Simulation summary

1. Ba3SSe2 in Immm: r²SCAN directionally averaged hole effective mass (harmonic mean) 0.565 m₀, G_H 23.84 GPa, VRH Young's modulus 59.86 GPa, polycrystalline Poisson's ratio ν (Hill average) 0.256, longitudinal wave speed c_L in a polycrystal 3.932 km s⁻¹
2. Pd in Fm3̄m, (111) in-plane biaxial strain of -1.5%: PBEsol phonon resistivity ρ_ph perpendicular to c at room temperature 6.924 uOhm cm, phonon contribution to the c-axis resistivity at room temperature 7.960 uOhm cm, dimensionless electron–phonon coupling λ_el-ph 0.327, conduction-electron mean free path at room temperature 8.248 nm [experiment: unstrained Pd (Fm-3m): resistivity 10.8 μΩ cm (293 K), resistivity 10.8 μΩ cm (bulk value)]
3. SiP in P-3m1, +0.5% biaxial strain in the (0001) plane: HSE06+D3(BJ) calculated band gap E_g 1.00 eV [experiment: unstrained SiP (Cmc21): band gap 1.71 eV]
4. CaCu₄As₂ in R3̄m, [0001]–[11̄00] shear strain: +6.75%: r²SCAN near-Fermi-level density of states (DOS, window half-width ≈ 0.2 eV) 0.178 states/eV per atom, strain energy 5.240 meV per atom, shearing stress (τ) 1.604 GPa
5. Ba₂LaNbO₆ in I4/m: r²SCAN average high-frequency dielectric constant 4.491, mean long-wavelength refractive index 2.119, linear birefringence (e-ray index minus o-ray index) 0.033
6. ScSeF in C2/m, (001) in-plane biaxial strain of +0.75%: HSE06+D3 calculated band gap E_g 2.72 eV
7. B3As2Sb in I-4m2, at 5 GPa: PET-OMat-S (machine-learned potential) volume 14.8 Å³/atom
8. MgMnSe₂ in Cm: PET-OMat-S (machine-learned potential) (remark: not the ground state) bulk modulus B_0 46 GPa
9. ordered PbSi₀.₅Ge₁.₅ in P3m1: r²SCAN lattice parameter a 4.280 Å, cell length c 10.64 Å, density 6.496 g/cc, mean nearest-neighbour (NN) spacing 2.589 Å, average distance d_avg from Ge to the 4 nearest atoms 2.619 Å
10. Hf₂ZrTe₄SSe in Cm: BEEF-vdW volume 30.8 Å³/atom
11. Ag2LiAsSe4 in I-4: LDA (remark: doubtful: it includes the strain energy of another functional's geometry) formation energy -0.20 eV atom⁻¹
12. Cu₂InGaO₄ in P6̄m2: PET-MAD-S 1.6 (machine-learned potential) frequency of the lowest Γ-point optical mode (negative values denote imaginary frequencies) 28.09 1/cm, mean phonon thermal conductivity κ_ph at a temperature of 300 K 7.614 W/(m·K), lattice thermal conductivity κ_⊥ (normal to c) at room temperature 6.285 W/(m·K), lattice thermal conductivity in the c direction at room temperature 10.27 W/(m·K), mean phonon thermal conductivity κ_ph at room temperature, excluding phonon-isotope scattering 7.659 W/(m·K)
13. MgZr3Ti2 in P4/mmm: r2SCAN-L volume 21.2 Å³/atom
14. ordered ZnS₀.₇₅Te₀.₂₅ in Pmm2: LDA (VWN) calculated band gap E_g 1.11 eV
15. GaAlSe3 in Cc: SevenNet-0 (machine-learned potential) volume 26.1 Å³/atom
16. ordered CdSe₀.₅Te₀.₅ in R3m, uniaxial [0001] strain of +2%, laterally clamped: HSE06 calculated band gap E_g 0.95 eV
17. CoAl₄ in I4/m: LAK near-Fermi-level density of states (DOS, window half-width ≈ 0.2 eV) 0.394 states/eV per atom
18. BaSrNb₂O₆ in Fm3̄m, pressurized to 5 GPa: r2SCAN+rVV10 volume 13.0 Å³/atom
19. Ni₃C in R3̄c, uniaxial [112̄0] strain of +2%, laterally clamped: MACE-MPA-0 (machine-learned potential) frequency of the lowest Γ-point optical mode (negative values denote imaginary frequencies) 114.5 1/cm
20. SrCaLi₂P₂ in P3̄m1: LDA (remark: doubtful: it includes the strain energy of another functional's geometry) formation energy -1.07 eV atom⁻¹
21. NbOsAs in F4̄3m: PET-OMat-S (machine-learned potential) (remark: without LO-TO splitting) highest optical phonon frequency at Γ 217 1/cm
22. Mg₂TiCu in I4/mmm: r2SCAN+SOC volume 17.5 Å³/atom
23. Sn4S5Se3 in Pm: rVV10 calculated direct band gap 0.760 eV [experiment: SnS1.25Se0.75 (alloy, P-3m1): optical gap 1.71 eV (300 K, piezoreflectance)]
24. HfTi₂S₅Se in P3m1, cell parameters taken from HfZr₂S₅Se: r2SCAN+D3(BJ) frequency of the lowest Γ-point optical mode (negative values denote imaginary frequencies) -49.94 1/cm
25. Cu₇Si in Fm3̄m, +0.5% strain applied along the [110] axis: r²SCAN volume 11.5 Å³/atom
26. calcite-type ScBO₃ in R3̄c: PBEsol formation energy -3.11 eV atom⁻¹
27. In₂Al₂AsP₃ in R3m: r²SCAN density 3.966 g/cc, mean nearest-neighbour (NN) spacing 2.444 Å, lattice parameter a 4.051 Å, cell length c 39.90 Å, average of the 4 shortest interatomic distances from the P site 2.473 Å
28. Sc3GeSe2 in Immm: HSE06 (remark: without LO-TO splitting) highest optical phonon frequency at Γ 262 1/cm
29. KSc₂NbO₆ in C2/m, cell parameters taken from KY₂NbO₆: PBEsol (remark: without LO-TO splitting) highest optical phonon frequency at Γ 757 1/cm
30. Cs₂Na₃LiBiAs in Pm: PET-OMat-S (machine-learned potential) G_H 6.05 GPa, VRH Young's modulus 15.45 GPa, polycrystalline Poisson's ratio ν (Hill average) 0.278, longitudinal wave speed c_L in a polycrystal 2.362 km s⁻¹, aggregate shear-wave velocity V_S 1.311 km s⁻¹, Debye temperature from elastic constants 130.6 K
31. Cr2Mn3Al in P4/mmm, +3% biaxial strain in the (001) plane, other dimensions held: r²SCAN mean nearest-neighbour (NN) spacing 2.444 Å, smallest first-neighbour distance of chromium 2.394 Å, longest Cr–X distance (X = first-shell neighbor) 2.503 Å
32. Pb3Ge11 in R3m: PET-OMAD-S (machine-learned potential) volume 26.5 Å³/atom